r²SCAN+rVV10 run on In2Ga2P3As (space group Pm), +1.5% biaxial strain in the (001) plane, other dimensions held finished: electron band mass = 0.08 m_0
PBEsol run on Ti-Co-Ni-Cu compound TiCoNiCu (space group Pmmm) finished: frequency of the lowest Γ-point optical mode (negative values denote imaginary frequencies) = 190.5 cm^-1
LDA run on AlB4NP4 (space group R3m), at 20 GPa finished: mean atomic volume = 10 Å^3/atom
PBE0 run on Sn2Si5C (space group I-4), +3.6% biaxial strain in the (001) plane, other dimensions held finished: calculated min. direct gap = 1.376 eV
MACE-MPA-0 (machine-learned potential) run on Ba2TaGeO6 (space group P4/mmm) (remark: without LO-TO splitting) finished: ω_max(Γ) = 631 cm^-1
r2SCAN run on Sr2Te3 (space group P-1) finished: mean atomic volume = 38 Å^3/atom
rev-vdW-DF2 run on SrGeH6 (space group Fm-3m) finished: frequency of the lowest Γ-point optical mode (negative values denote imaginary frequencies) = -251.4 cm^-1
PBEsol run on Cr-Rh compound CrRh3 (space group Pm-3m), +3.6% uniaxial strain along [111] finished: mean atomic volume = 13 Å^3/atom
r2SCAN run on Ti2WP2 (titanium tungsten phosphide) (space group P4/mbm) finished: frequency of the lowest Γ-point optical mode (negative values denote imaginary frequencies) = 125.2 cm^-1
r2SCAN run on Sn6GeSi5 (space group P3m1), -0.75% biaxial strain in the (11-20) plane finished: lattice parameter a = 4.219 Å, c-axis length = 20.97 Å, theoretical density = 4.722 g/cm³, avg. NN distance rNN = 2.531 Å, shortest Si–neighbor distance in the first coordination shell = 2.366 Å, maximum first-shell Si–neighbour separation r_max = 2.602 Å
SevenNet-0 (machine-learned potential) run on Mn-Pt compound Mn3Pt (space group Pm-3n) (remark: not the ground state) finished: mean atomic volume = 14 Å^3/atom; vs measured: Mn3Pt (Pm-3m): volume 14.08 Å³/atom (diffraction)
r²SCAN-L run on Ag2Al2GeO6 (space group C2/m) (remark: doubtful: it includes the strain energy of another functional's geometry) finished: formation energy = -1.9 eV atom⁻¹
PBEsol run on LuFeSi (space group P4/nmm) finished: mean atomic volume = 16 Å^3/atom
HSE12 run on SnMo2S3Se3 (space group P3m1) finished: calculated band gap = 0.0 eV
r2SCAN run on Hf-Sc-Ir compound HfScIr2 (space group Fm-3m) finished: electronic density of states near the Fermi level (within about 0.2 eV) = 0.763 states/eV per atom, ⟨vF⟩ = 5.079 10⁵ m/s
r2SCAN run on SnSi7C3Ge5 (space group R3m), +0.75% shear strain between [1-100] and [11-20] finished: electronic density of states near the Fermi level (within about 0.4 eV) = 0.087 states/eV per atom, strain energy = 0.195 meV atom⁻¹, shearing stress (τ) = 0.455 GPa
r2SCAN run on Cu2GaAlS4 (copper gallium aluminum sulfide) (space group Ama2) finished: ΔE vs. I-42m order = 43.93 meV atom⁻¹
r2SCAN run on Ta4AuC2Sb (space group P-6m2) finished: theoretical density = 14.48 g/cm³, avg. NN distance rNN = 2.367 Å, lattice parameter a = 3.272 Å, c-axis length = 13.20 Å, average Sb-site bond length (6 nearest neighbors) = 2.880 Å
PBEsol run on Sm2Cu2In (space group Cmmm), on the lattice of Sm2Ni2In finished: electronic density of states near the Fermi level (within about 0.2 eV) = 3.767 states/eV per atom, spin polarization near EF = 85.72 %, largest atomic spin magnetic moment = 5.445 Bohr magnetons
rSCAN run on 1T-zirconium(IV) telluride (space group P-3m1), +1.6% uniaxial strain along [1-100] finished: calculated band gap = 0.0 eV
r2SCAN run on K2PbSnGeTe4 (space group Cm) finished: theoretical density = 5.202 g/cm³, avg. NN distance rNN = 3.026 Å, lattice parameter a = 18.11 Å, b-axis length = 4.337 Å, c-axis length = 9.113 Å, ∠(a, c) of the conventional cell = 118.3 degrees
r2SCAN run on Co-Ni-Al compound Co2NiAl3 (space group P4/mmm) finished: electronic density of states near the Fermi level (within about 0.2 eV) = 0.563 states/eV per atom
PBEsol run on Pt-Ag compound Pt5Ag3 (space group Amm2), +0.5% biaxial strain in the (001) plane finished: electronic density of states near the Fermi level (within about 0.2 eV) = 0.805 states/eV per atom, strain energy = 0.831 meV atom⁻¹, average in-plane stress (tensile positive) = 1.647 GPa
HSE06 run on Ga2In5As2Sb5 (space group R3m), at 0.5 GPa finished: calculated band gap = 0.0 eV
WC run on PbSiGe2 (space group Amm2), +1.6% uniaxial strain along [100], other dimensions held finished: calculated band gap = 0.0 eV
PBEsol run on calcium metavanadate (space group P-31m) (remark: doubtful) finished: electron band mass = 3.72 m_0
vdW-DF-C09 run on IrPt2Ge4 (space group C2/m) finished: electronic density of states near the Fermi level (within about 0.2 eV) = 0.266 states/eV per atom
PBEsol run on MgSc2GeO6 (space group R3) finished: electron band mass = 0.79 m_0
r2SCAN run on YPd4Cu2Ga (space group R-3m) finished: lattice parameter a = 4.385 Å, c-axis length = 22.23 Å, theoretical density = 9.575 g/cm³, avg. NN distance rNN = 2.576 Å
mBEEF run on Ag4In4Se5S3 (space group P1), +2% biaxial strain in the (001) plane finished: calculated min. direct gap = 0.793 eV
revTPSS run on MgSn3O4 (magnesium tin oxide) (space group P4mm) (remark: doubtful: it includes the strain energy of another functional's geometry) finished: formation energy = -1.6 eV atom⁻¹
r²SCANh run on Li2NiBr5 (lithium nickel bromide) (space group Cm) finished: net magnetization = 0.0 μB per atom